First-principles data

## Li3N in #221
GGA-PBEsol results
volume: 14.3 Å³ per atom
experiment: Li3N (P6/mmm): volume 11.36 Å³/atom (diffraction)

## NaLuBi2O6 in #146
SevenNet-l3i5 (machine-learned potential) results
energy of formation: -1.79 eV per atom

## TiSi3C4 in P3m1, +1.6% uniaxial strain along [1-100]
GGA-PBEsol results
energy relative to the unstrained cell: 3.159 meV/atom
uniaxial stress, positive in tension: 5.910 GPa

## KDyTe2 in R-3m
r²SCAN results
lowest optical phonon at the zone centre (negative if imaginary): 87.75 cm⁻¹

## Ge2Sn3S7Se3 in P3m1
r2SCAN+D3(BJ) results
remark: without LO-TO splitting
top optical phonon: 371 cm⁻¹

## CaZnW2O8 in #82
GGA-PBEsol results
mean electron mass: 0.91 electron masses

## Sc2Pd4ZnGa in #123
GGA-PBEsol results
elastic constant C33: 155.0 GPa
elastic constant C44: 64.10 GPa
Poisson's ratio (Hill average): 0.398
longitudinal speed of sound in a polycrystal: 4.611 km/s
transverse speed of sound in a polycrystal: 1.901 km/s
elastic Debye temperature: 256.9 K

## BeAl2Te3Se in P1
HSE results
lattice constant a: 5.747 Å
lattice constant b: 5.760 Å
lattice constant c: 7.019 Å
density: 4.565 g/cm³
mean distance to the nearest neighbour: 2.402 Å
mean distance from Al to its 4 nearest neighbours: 2.575 Å

## Mg4Nb2O9 in #176
HSE results
calculated band gap: 5.55 eV

## chalcopyrite MgSiP2 in I-42d, +1% uniaxial strain along [110]
SevenNet-0 (machine-learned potential) results
volume: 21.2 Å³ per atom
experiment: unstrained MgSiP2 (I-42d): volume 20.65 Å³/atom (diffraction)

## Cs2AuCl in P4/mmm
LDA results
energy of formation: -1.27 eV per atom

## Sc3N in P63/mcm
r²SCAN results
resistivity at 300 K: 47.3 μΩ cm

## CdAlGaSe3Te in #1, -1.5% biaxial strain in the (100) plane
PET-MAD-S 1.6+D3(BJ) (machine-learned potential) results
energy relative to the unstrained cell: 2.928 meV/atom
mean in-plane stress, positive in tension: -1.161 GPa

## Ac2YTl3Te6 in #12, +2% biaxial strain in the (010) plane, other dimensions held
GGA-PBEsol results
lowest optical phonon at the zone centre (negative if imaginary): 24.26 cm⁻¹

## NaNbS3 in #148
SevenNet-0+D3(BJ) (machine-learned potential) results
elastic constant C44: 7.91 GPa
Poisson's ratio (Hill average): 0.380
longitudinal speed of sound in a polycrystal: 3.921 km/s
transverse speed of sound in a polycrystal: 1.725 km/s
elastic Debye temperature: 206.8 K

## Ba4Pt4Zn3Cd in #44
r²SCAN results
density of states within about 0.4 eV of the Fermi level: 0.432 states/eV per atom
highest zone-centre vibration of the computed cell: 192.6 cm⁻¹
energy of mixing from BaPtZn and BaPtCd in the P63/mmc structure: 4.538 meV/atom

## InAl3AsSb3 in #160, on the lattice of InAl3PSb3
HSE results
calculated band gap: 1.16 eV

## ScTi2InC in #123
HISS+SOC results
calculated band gap: 0.00 eV

## Ta4NiCo in #97, +0.5% uniaxial strain along [001]
PBEsol+DMFT results
largest lasting moment of a d shell in the paramagnet: 0.073 μB
largest instantaneous moment of a d shell: 1.442 μB
mass enhancement of the quasiparticles: 1.056

## Mg2CdZnO4 in P-42m
GGA-PBEsol results
calculated band gap: 1.37 eV

## NaK2Rb2F5 in #12
GGA-PBEsol results
bulk modulus: 30 GPa

## LuTi2Ga4 in I4/mmm, +3.6% uniaxial strain along [001]
GGA-PBEsol results
remark: without LO-TO splitting
top optical phonon: 287 cm⁻¹

## CdCuOS in P4/nmm
GGA-PBEsol results
density of states within about 0.2 eV of the Fermi level: 0.311 states/eV per atom

## BaSrTa2O6 in P4/mmm, +3.6% shear strain between [001] and [110]
MACE-MPA-0 (machine-learned potential) results
energy relative to the unstrained cell: 2.877 meV/atom
shear stress: 1.872 GPa